| formula | symmetry | functional | volume [Å^3/atom] | observed |
|---|---|---|---|---|
| Cs3NiO2(CO3) | P-1 | r2SCAN+U | 22.1 | - |
| rhombohedral AsI3 | R-3 | r2SCAN+D4 | 40.2 | volume 40.19 Å³/atom (diffraction) |